Computed values

Compound; Space group; System; Theory; Calculated Eg [eV]; experimental value
alpha-cristobalite SiO2; P41212; +1.2% biaxial strain in the (001) plane; HSE06@PBE; 7.26; SiO2 (P3221): optical gap = 8.5 eV (the onset of absorption, not the exciton's peak, at 80 K, by optical absorption, on a single crystal)